{"formula": "Cs₂RbYF₆", "sg": "P2₁/c, monoclinic", "xc": "r²SCAN", "theoretical band gap [eV]": 7.32}
{"formula": "K₂HfBr₆ (potassium hexabromohafnate)", "sg": "I4/m, tetragonal", "xc": "HSE06", "theoretical band gap [eV]": 4.44}
{"formula": "RbAg(NO₃)₂", "sg": "C2, monoclinic", "xc": "HSE06", "theoretical band gap [eV]": 3.98}
{"formula": "Cs₃TlF₆", "sg": "Fm3̄m, cubic", "xc": "G0W0 with spin-orbit coupling", "theoretical band gap [eV]": 7.13}
{"formula": "EuGa₃", "sg": "Pm3̄m, cubic", "xc": "r²SCAN", "theoretical band gap [eV]": 0.00}
{"formula": "LiTlF₄", "sg": "I4₁/a, tetragonal", "xc": "HSE06", "theoretical band gap [eV]": 4.73}
{"formula": "Heusler Ru₂TiSn", "sg": "Fm3̄m, cubic", "xc": "HSE06", "theoretical band gap [eV]": 0.67}
{"formula": "BaZr(BO₃)₂ (barium zirconium borate)", "sg": "C2/c, monoclinic", "xc": "HSE06", "theoretical band gap [eV]": 5.29}
{"formula": "Tl₂Ba₂O₃", "sg": "R3̄m, rhombohedral", "xc": "HSE06", "theoretical band gap [eV]": 2.69}
{"formula": "α-lithamide", "xc": "HSE06", "theoretical band gap [eV]": 4.81}
{"formula": "LiAlS₂ (lithium aluminum disulfide)", "sg": "Pna2₁, orthorhombic", "case": "start: r²SCAN", "xc": "GW (G₀W₀@r2SCAN)", "theoretical band gap [eV]": 6.29}
{"formula": "NaAgMnTe₂", "sg": "P3m1, trigonal", "xc": "r²SCAN", "theoretical band gap [eV]": 1.23}
{"formula": "BaNd₂MgO₅", "sg": "Immm, orthorhombic", "xc": "HSE06", "remark": "4f levels left out", "theoretical band gap [eV]": 4.11}
{"formula": "Cu₂In₂TiS₄", "sg": "P4₂/mcm, tetragonal", "xc": "HSE06", "theoretical band gap [eV]": 1.51}
{"formula": "LiReO4", "sg": "I-4", "xc": "HSE06", "theoretical band gap [eV]": 5.97}
{"formula": "HfIrAl", "sg": "Pnma, orthorhombic", "xc": "r²SCAN", "theoretical band gap [eV]": 0.00}
{"formula": "Ca₄YAs₃", "sg": "I4/mcm, tetragonal", "xc": "PBE", "theoretical band gap [eV]": 0.00}
{"formula": "Zr2B2P", "sg": "P-6m2", "xc": "r²SCAN", "theoretical band gap [eV]": 0.00}
{"formula": "TiB₄F₃", "sg": "P4/mmm, tetragonal", "xc": "PBE", "theoretical band gap [eV]": 0.00}
{"formula": "Hf₃Zr₃N", "sg": "P31m, trigonal", "xc": "PBEsol", "theoretical band gap [eV]": 0.00}
{"formula": "SnSO3", "sg": "R-3", "xc": "r2SCANh", "theoretical band gap [eV]": 2.84}
{"formula": "BiCuOTe (bismuth copper oxytelluride)", "sg": "P4/nmm, tetragonal", "xc": "HSE06", "theoretical band gap [eV]": 0.44, "experiment": "band gap 0.4 eV (approximate value)"}
{"formula": "C₃S₂Cl₃F", "sg": "P1̄, triclinic", "xc": "r2SCAN+D4", "theoretical band gap [eV]": 2.28}
{"formula": "PmLuO₃", "sg": "Cm, monoclinic", "xc": "HSE06", "remark": "4f levels left out", "theoretical band gap [eV]": 5.02}
{"formula": "SiF₄ (silicon(IV) fluoride)", "sg": "I4̄3m, cubic", "xc": "HSE06", "theoretical band gap [eV]": 10.11}
{"formula": "BaBiF5", "sg": "P4/nmm", "xc": "HSE06", "theoretical band gap [eV]": 6.51}
{"formula": "RbPaSe₃", "sg": "Pm3̄m, cubic", "xc": "HSE06", "theoretical band gap [eV]": 1.57}
{"formula": "Ag₂PdCl₆", "sg": "Pnnm, orthorhombic", "xc": "HSE06", "theoretical band gap [eV]": 0.85}
{"formula": "KAgC₂O₅", "sg": "P1̄, triclinic", "xc": "r2SCANh", "theoretical band gap [eV]": 3.84}
{"formula": "WMn", "sg": "Pm3̄m, cubic", "xc": "r²SCAN", "theoretical band gap [eV]": 0.00}
{"formula": "2H-tungsten(IV) telluride", "xc": "HSE06", "theoretical band gap [eV]": 1.25, "experiment": "WTe2 (1T' monolayer, Pmn21): band gap 0.06 eV (monolayer, film, ARPES)"}
{"formula": "ilmenite-type nickel titanium trioxide", "xc": "HSE06", "theoretical band gap [eV]": 4.23}